Computed values

* SeTeZn<sub>2</sub> (P3m1, #156), under biaxial strain of -0.5% in the (11-20) plane: Stillinger-Weber (force field) (remark: without LO-TO splitting) maximum zone-center phonon frequency (no LO-TO splitting) 316 cm-1
* zircon-type scandium phosphate, uniaxially strained by +0.75% along [110]: GGA-PBEsol a-axis length 6.596 Å, lattice parameter c 5.782 Å, theoretical density 3.695 g/cm^3, average nearest-neighbor distance 1.647 Å, minimum first-shell distance around O 1.545 Å, maximum first-shell O–neighbour separation r<sub>max</sub> 1.545 Å [lab value: unstrained ScPO4 (tetragonal, I41/amd): a = 6.578, c = 5.796 Å, density 3.7 g/cm³]
* Nb2CSi (Pmmn): GGA-PBE formation energy per atom -0.37 eV/atom
* Sc2GaN3 (Immm), on the lattice of Sc2InN3: HSE06 hybrid DFT calculated band gap 2.01 eV
* KGeAsCl2 (P-6m2): DFT-LDA (remark: doubtful: it includes the strain energy of another functional's geometry) formation energy per atom -0.78 eV/atom
* Ag<sub>2</sub>NiSn (Pmm2, #25), under biaxial strain of +1.5% in the (001) plane: GGA-PBEsol V/N 16.3 A^3/atom
* cobalt(II) oxide (CoO) (I-4m2, #119): LDA+U largest local magnetic moment (spin contribution) 2.562 Bohr magnetons [lab value: CoO (NaCl type, Fm-3m): ordered moment 3.8 μB (for Co, extrapolated to 0 K)]
* TaNbMo2 (Imm2): PET-OMat-S (machine-learned potential) bulk elastic modulus 218 GPa
* spinel CdSe<sub>4</sub>Y<sub>2</sub>: GGA-PBEsol V/N 28.0 A^3/atom
* Li<sub>3</sub>Mg<sub>5</sub> (P3m1, #156): PET-OMat-S (machine-learned potential) V/N 21.6 A^3/atom
* Mg5STe4 (R3m): MACE-MPA-0 (machine-learned potential) V/N 32.0 A^3/atom
* potassium chromite (KCrO<sub>2</sub>) (C2/m, #12), under biaxial strain of +1% in the (100) plane: PET-OMat-S (machine-learned potential) V/N 12.8 A^3/atom [lab value: unstrained KCrO2 (R-3m): volume 11.97 Å³/atom (diffraction)]
* S<sub>3</sub>Se<sub>3</sub>Sn<sub>2</sub>Ti, isolated sheet, +1% uniaxial strain along the shortest lattice vector: r2SCAN meta-GGA (remark: doubtful) IP 6.38 eV
* AlGa<sub>3</sub>N<sub>4</sub> (Cm, #8), under biaxial strain of +1% in the (001) plane: HSE06@PBE calculated direct band gap 3.323 eV [lab value: AlGa3N4 (alloy, P63mc): band gap 3.95 eV (film, 106 nm, 300 K, spectroscopic ellipsometry)]
* B1 silicon carbide, under biaxial strain of +2% in the (001) plane: GGA-PBEsol (remark: without LO-TO splitting) maximum zone-center phonon frequency (no LO-TO splitting) 523 cm-1 [lab value: unstrained SiC (3-layer polytype, F-43m): highest zone-centre phonon 795 cm⁻¹ (Raman)]
* AlBP2, sheet: PET-OMat-S (machine-learned potential) (remark: without LO-TO splitting) maximum zone-center phonon frequency (no LO-TO splitting) 841 cm-1
* CdTe<sub>2</sub>Zn (P3m1, #156): MACE-MPA-0 (machine-learned potential) V/N 33.2 A^3/atom
* La<sub>4</sub>O<sub>9</sub>Y<sub>2</sub> (C2/m, #12), pressure: 15 GPa: r2SCAN meta-GGA calculated direct band gap 4.342 eV
* AlAsInSb (P3m1, #156), under biaxial strain of +1.5% in the (10-10) plane: PBE+rVV10L strain energy per atom 3.934 meV per atom, avg. in-plane stress (+ = tension) 1.437 GPa
* C<sub>2</sub>SiTi (Pmm2, #25): rSCAN calculated band gap 0.00 eV
* NbSSe, sheet: GGA-PBE a-axis length 3.411 Å, average nearest-neighbor distance 2.525 Å, thickness between the outermost atoms 3.233 Å, minimum first-shell distance around Nb 2.476 Å, maximum first-shell Nb–neighbour separation r<sub>max</sub> 2.623 Å
* CuAu-ordered AlGaN<sub>2</sub> (P-4m2, #115), uniaxially strained by -2% along [001]: HSE06 hybrid DFT calculated band gap 4.21 eV
* Ge<sub>4</sub>La<sub>3</sub>Mn<sub>4</sub>Y (P4mm, #99): GGA-PBE magnetic moment 0.00 μ_B/atom
* B2 CoFe, pressure: 3 GPa: SevenNet-0 (machine-learned potential) (remark: without LO-TO splitting) maximum zone-center phonon frequency (no LO-TO splitting) 252 cm-1
* Ag<sub>2</sub>IInN<sub>2</sub> (I-4m2, #119), under biaxial strain of +1.5% in the (001) plane: GGA-PBEsol a-axis length 4.321 Å, lattice parameter c 11.25 Å, theoretical density 7.678 g/cm^3, average nearest-neighbor distance 2.353 Å, minimum first-shell distance around I 3.055 Å, maximum first-shell I–neighbour separation r<sub>max</sub> 3.055 Å
* Ti4CN2 (I4/mmm): r2SCAN meta-GGA theoretical density 4.973 g/cm^3, average nearest-neighbor distance 2.082 Å, a-axis length 4.239 Å, lattice parameter c 8.602 Å, mean first-shell distance at the Ti site 2.118 Å
* HfN<sub>2</sub>W (P-6, #174): LAK electronic DOS in a window of about ±0.4 eV centered on the Fermi energy 0.143 states/eV per atom
* Ta3VN4O4 (Cm), +3% uniaxial strain along [010], other dimensions held: r2SCAN meta-GGA average nearest-neighbor distance 1.907 Å, minimum first-shell distance around Ta 1.868 Å, maximum first-shell Ta–neighbour separation r<sub>max</sub> 2.294 Å
* GaInN<sub>4</sub>Sb<sub>2</sub> (Pm, #6): r2SCAN meta-GGA electronic DOS in a window of about ±0.2 eV centered on the Fermi energy 0.058 states/eV per atom
* CdPSe<sub>3</sub>, isolated sheet: GGA-PBEsol a-axis length 6.468 Å, average nearest-neighbor distance 2.318 Å, thickness between the outermost atoms 3.533 Å, minimum first-shell distance around Cd 2.785 Å, maximum first-shell Cd–neighbour separation r<sub>max</sub> 2.841 Å
* BaSrHfSnO6 (F-43m): revPBE calculated direct band gap 3.810 eV
* NiO, sheet, +1.5% biaxial strain in its plane: GGA-PBE magnetic moment 0.55 μ_B/atom